Computed values

We ran SevenNet-0 (machine-learned potential) on AgSeO2F [P2_1/m] and found that its energy of formation is -0.87 eV per atom.
When AlPb2TaO6 [I4/m] (at 6 GPa) is calculated with PBEsol, the volume is 11.7 Å³ per atom.
We ran HSE06 on AgTa5 [C2/m] and found that its calculated band gap is 0.00 eV.
When Ni3YSi2 [P6/mmm] is calculated with r2SCAN, the energy of formation is -0.73 eV per atom.
When ordered Hf0.5Zr1.5MoSi2 [Amm2] is calculated with r2SCAN, the lattice constant a is 3.786 Å, the lattice constant b is 9.479 Å, the lattice constant c is 9.468 Å, the density is 7.394 g/cm³, the mean distance to the nearest neighbour is 2.556 Å and the shortest distance from Si to its first shell of neighbours is 2.406 Å.
When ordered Ba0.5Ca0.5Te [P4/mmm] (in the unit cell of BaSrTe2) is calculated with LDA, the calculated band gap is 1.39 eV.
We ran r2SCAN+rVV10 on CF2OS [P2_1/c] and found that its calculated smallest direct gap is 3.605 eV.
When Lu2La2SiGeO [Cmmm] is calculated with r2SCAN+rVV10, the volume is 22.9 Å³ per atom.
When Al5GaInP7 [R3m] (biaxially strained by +1% in the (0001) plane) is calculated with PET-OMat-S (machine-learned potential), the volume is 21.9 Å³ per atom.
When BiNO2F6 [Cmmm] is calculated with rev-vdW-DF2 (remark: doubtful: two programs disagree under rev-vdW-DF2), the volume is 14.2 Å³ per atom.
We ran PBEsol on CaCePd2As2 [Pmma] (-2.4% uniaxial strain along [001]) and found that its largest spin moment on one atom is 0.265 μB, its energy relative to the unstrained cell is 4.469 meV/atom and its uniaxial stress, positive in tension is -2.826 GPa.
When PdCoSi [P4/nmm] is calculated with LDA, the density of states within about 0.2 eV of the Fermi level is 0.727 states/eV per atom.
We ran r2SCAN on CdPb3Se4 [P4/mmm] (biaxially strained by +1% in the (100) plane) (remark: doubtful: the gap is so narrow that the bands may be crossed or inverted) and found that its calculated band gap is 0.12 eV.
We ran PBEsol on AlNb3N [Cmcm] and found that its bulk modulus is 208 GPa.
We ran r2SCAN+rVV10 on CuV4 [Fmmm] (P = 12 GPa) and found that its density of states within about 0.2 eV of the Fermi level is 0.991 states/eV per atom.
When SnPb3S2Se2 [Pmm2] (uniaxial ε_[100] = +1.5%, ε⊥ = 0) is calculated with HSE06, the calculated smallest direct gap is 0.441 eV.
We ran r2SCAN+D3(BJ) on C2H4N4 [P2_1/c] and found that its hole mass (harmonic mean over directions) is 4.856 m_e.
When Sn2Se [P6_3/mmc] is calculated with PBEsol, the energy of formation is -0.16 eV per atom.
When TlSc2RbSe4 [P-6m2] (in the unit cell of RbY2TlSe4) is calculated with r2SCAN, the hole mass (harmonic mean over directions) is 0.688 m_e.
We ran PBEsol on Ni4Pt2FeMn [Pmm2] and found that its net moment is 1.21 μB per atom.
When GaIn3PdSr [Cm] (ε_[010] = -0.5%, uniaxial) is calculated with r2SCAN, the volume is 23.4 Å³ per atom.
When Co2PtTiSi2 [P-4m2] is calculated with PBEsol, the density of states within about 0.2 eV of the Fermi level is 1.106 states/eV per atom.
When Pd3Co3Fe [Imm2] is calculated with PBEsol+DMFT, the largest lasting moment of a d shell in the paramagnet is 2.594 μB and the largest instantaneous moment of a d shell is 2.815 μB.
We ran PBEsol on CuYO3 [Pbcm] and found that its median energy of the optical transitions is 2.564 eV.
We ran PBEsol on CuFe3 [P6_3/mmc] and found that its volume is 10.7 Å³ per atom.
We ran HSE12s+SOC on ordered Hf0.25Zr0.75Sb0.5P0.5 [P3m1] (biaxially strained by -1% in the (10-10) plane) and found that its calculated band gap is 0.00 eV.
We ran PBEsol on MoV4 [R-3m] and found that its density of states within about 0.2 eV of the Fermi level is 1.352 states/eV per atom.
We ran r2SCAN on HgBa5 [C2/m] and found that its elastic Debye temperature is 107.1 K.
We ran r2SCAN on LaCaN [P4/nmm] (in the unit cell of BaLaN) and found that its density of states within about 0.2 eV of the Fermi level is 0.515 states/eV per atom.
When TlAg2NaSe2 [P-3m1] is calculated with PET-OMat-S (machine-learned potential) (remark: without LO-TO splitting), the top optical phonon is 148 cm⁻¹.
We ran PBEsol+DMFT on Al2NiCo2IrMn2 [Imma] and found that its largest lasting moment of a d shell in the paramagnet is 3.421 μB and its largest instantaneous moment of a d shell is 3.606 μB.
When orthorhombic Bi2S3 is calculated with PET-OMat-S+D3(BJ) (machine-learned potential), the volume is 24.2 Å³ per atom. When it is measured, the volume is 25.11 Å³/atom (diffraction).